Computed values

Task: estimate the PW91 result for B2 ruthenium monosilicide.
Answer: volume per atom 12.8 Å^3/atom

Q: What does PET-OMAD-S (machine-learned potential) give for Hg3SeTe2 (#164)?
A: The volume per atom is 25.6 Å^3/atom.

Q: What does MACE-MPA-0 (machine-learned potential) give for the hafnium tantalum titanium silicide HfTa2TiSi4 (#47) (under an applied pressure of 10 GPa)?
A: The volume per atom is 14.9 Å^3/atom.

Q: What does PET-MAD-S 1.6 (machine-learned potential) give for the yttrium scandium aluminum nitride Y2Sc2Al3N7 (#166)?
A: The volume per atom is 10.9 Å^3/atom.

Q: What does PET-OMat-S (machine-learned potential) give for the sodium lithium aluminum selenide NaLiAl2Se4 (#20)?
A: The volume per atom is 26.4 Å^3/atom.

Task: estimate the PBE result for PbSi4CGe4 (#44) (biaxial ε∥ = +1%, (001) plane).
Answer: volume per atom 21.5 Å^3/atom

Task: estimate the SevenNet-0 (machine-learned potential) result for RbSO2F (rubidium fluorosulfite) (#11) (biaxial ε∥ = +1%, (001) plane).
Answer: volume per atom 21.5 Å^3/atom
Experimentally, unstrained RbSO2F (P21/m) has a volume of 19.46 Å³/atom (diffraction).

Task: estimate the PBEsol result for Bi2MnAlO6 (R3).
Answer: volume per atom 11.6 Å^3/atom

Q: What does MEAM (force field) give for CSi3 (#160)?
A: The volume per atom is 15.3 Å^3/atom.

Task: estimate the r2SCAN result for BaSrZrSnO6 (#129).
Answer: volume per atom 14.1 Å^3/atom

Task: estimate the PET-OMat-S (machine-learned potential) result for the Sc-Ag compound ScAg4 (#87) (under an applied pressure of 2 GPa).
Answer: volume per atom 17.9 Å^3/atom
Experiment gives ScAg4 (I4/m) at ambient pressure a volume of 17.58 Å³/atom (diffraction).

Task: estimate the PBEsol result for Sb2B3N5 (#160).
Answer: volume per atom 9.4 Å^3/atom

Q: What does SevenNet-0 (machine-learned potential) give for ordered Mg0.5Zn0.5Se (#115)?
A: The volume per atom is 25.3 Å^3/atom.

Task: estimate the LDA result for the indium copper bromide InCuBr3 (#14).
Answer: volume per atom 23.8 Å^3/atom

Task: estimate the SevenNet-l3i5 (machine-learned potential) result for C54 titanium disilicide (under an applied pressure of 9 GPa).
Answer: volume per atom 13.4 Å^3/atom
In the lab, TiSi2 (Fddd) at ambient pressure shows a volume of 14.14 Å³/atom (diffraction).

Task: estimate the MACE-MPA-0 (machine-learned potential) result for the copper gallium chloride CuGaCl4 (#65).
Answer: volume per atom 23.3 Å^3/atom
In the lab, CuGaCl4 (P-42c) shows a volume of 24.90 Å³/atom (288 K, diffraction).

Q: What does PET-MAD-S 1.6 (machine-learned potential) give for 6H-ZnSe (P63mc) (-1.5% uniaxial strain along [1-100])?
A: The volume per atom is 22.6 Å^3/atom.
Experiment gives unstrained ZnSe (F-43m) a volume of 22.76 Å³/atom (diffraction).

Task: estimate the PET-OMAD-S (machine-learned potential) result for MgHg3S2Se2 (#156).
Answer: volume per atom 26.4 Å^3/atom

Task: estimate the PET-OMAD-S (machine-learned potential) result for the niobium tungsten silicide NbW2Si6 (#21) (under uniaxial strain of +1% in the [100] direction).
Answer: volume per atom 13.7 Å^3/atom

Q: What does SevenNet-0 (machine-learned potential) give for the strontium ruthenium tin oxide Sr2RuSnO6 (#87) (under uniaxial strain of -1.6% in the [001] direction)?
A: The volume per atom is 13.2 Å^3/atom.

Task: estimate the r2SCAN result for bcc cobalt metal.
Answer: volume per atom 11.0 Å^3/atom
Experiment gives Co (Fm-3m) a volume of 11.13 Å³/atom (diffraction).

Q: What does MACE-MPA-0+D3(BJ) (machine-learned potential) give for CsLuS2O8 (#12)?
A: The volume per atom is 18.1 Å^3/atom.

Task: estimate the PBE result for ordered Ga0.25Al0.75As (#10).
Answer: volume per atom 19.0 Å^3/atom

Q: What does PET-OMAD-S (machine-learned potential) give for hexagonal LaCl3 (P63/m)?
A: The volume per atom is 27.3 Å^3/atom.